First-principles data

r²SCAN predicts that 87R-SiC (+1.5% uniaxial strain along [1-100]) has a V/N of 10.4 Å³/atom. As measured, unstrained SiC (R3m) has a volume of 10.35 Å³/atom (diffraction).

BEEF-vdW predicts that VAg2 (Immm) (remark: not the ground state; doubtful) has a N(E) within ~0.2 eV of EF of 1.286 states/eV per atom and a ⟨vF⟩ of 1.910 10⁵ m/s.